| crystal | space group | system | theory | remark | result | experimental value |
|---|---|---|---|---|---|---|
| NiSnBr6 | R3 | - | rev-vdW-DF2 | - | largest single-site spin moment (m_max) 1.333 Bohr magnetons | - |
| Ca4Ga2Mn2O11 | P4/mmm | - | DFT (r2SCAN) | not the ground state | largest single-site spin moment (m_max) 2.382 Bohr magnetons | - |
| Co2Pd3Zn8 | I-43m | - | DFT-PBE | - | largest single-site spin moment (m_max) 0.630 Bohr magnetons | - |
| NaNi2AgF7 | C2/c | - | PBE+U | - | largest single-site spin moment (m_max) 1.840 Bohr magnetons | - |
| TiVO4 | P2_1/m | (100)-plane biaxial strain: -3% | DFT-PBE | - | largest single-site spin moment (m_max) 0.934 Bohr magnetons | - |
| NiCrO4 | Pnma | - | DFT-PBE | - | largest single-site spin moment (m_max) 1.478 Bohr magnetons | - |
| Ba2InCoO5 | Imma | - | PBE+U | - | largest single-site spin moment (m_max) 2.860 Bohr magnetons | - |
| BaMn3Ni4O12 | Im-3 | - | PBE+U | - | largest single-site spin moment (m_max) 3.900 Bohr magnetons | - |
| Cd3MgCo2O6 | P31m | - | hybrid DFT (HSE06) | not the ground state | largest single-site spin moment (m_max) 2.682 Bohr magnetons | - |
| MnPS3 | C2/m | uniaxial strain ε = -1.5% along [100] | rev-vdW-DF2 | - | largest single-site spin moment (m_max) 4.145 Bohr magnetons; energy relative to the unstrained structure 1.329 meV atom⁻¹; uniaxial stress (+ tensile, − compressive) -1.338 GPa | unstrained MnPS3 (monoclinic layered, antiferromagnetic, C2/m): ordered moment = 4.43 μB (for Mn, neutron powder diffraction) |
| ZrCrN2 | P-3m1 | - | hybrid DFT (HSE06) | not the ground state | largest single-site spin moment (m_max) 2.372 Bohr magnetons | - |
| VSbO3 | Cc | - | PBE+U | - | largest single-site spin moment (m_max) 1.900 Bohr magnetons | - |
| CsInV2O7 | P2/c | - | PBE+U | - | largest single-site spin moment (m_max) 0.000 Bohr magnetons | - |
| Rb3Co2F7 | Fmm2 | - | PBE+U | - | largest single-site spin moment (m_max) 2.810 Bohr magnetons | - |
| MgFe2O4 | I41/amd | - | PBEsol+U | - | largest single-site spin moment (m_max) 4.368 Bohr magnetons | MgFe2O4 (spinel, Fd-3m): ordered moment = 2.48 μB (for Fe, Fe3+ on octahedral B site, 14 mol% Mg on A sites, neutron diffraction) |
| LaMn9Si2 | I4_1/amd | - | DFT-PBE | - | largest single-site spin moment (m_max) 2.340 Bohr magnetons | - |
| Li5Sn2Mn5O12 | C2 | - | PBE+U | - | largest single-site spin moment (m_max) 4.600 Bohr magnetons | - |
| Cr4Mn19B2C4 | Imm2 | - | DFT-PBE | - | largest single-site spin moment (m_max) 2.240 Bohr magnetons | - |
| Cr9Ag2CuO16 | P-4m2 | - | PBE+U | - | largest single-site spin moment (m_max) 3.120 Bohr magnetons | - |
| ZrCr4P2 | P4_2/mnm | - | DFT-PBE | - | largest single-site spin moment (m_max) 0.000 Bohr magnetons | - |
| KNi4Ga2 | I4/mcm | - | DFT-PBE | - | largest single-site spin moment (m_max) 0.000 Bohr magnetons | - |
| Gd2Cu9Al | Cmmm | - | PBE+U | - | largest single-site spin moment (m_max) 6.930 Bohr magnetons | - |
| MnGa4 | Im-3m | - | DFT-PBE | - | largest single-site spin moment (m_max) 1.213 Bohr magnetons | ordered moment = 0.8 μB (for Mn, at 1.5 K, by neutron powder diffraction, on a polycrystal) |
| MnFeAs2O7 | C2 | - | DFT (r2SCAN) | - | largest single-site spin moment (m_max) 4.570 Bohr magnetons | - |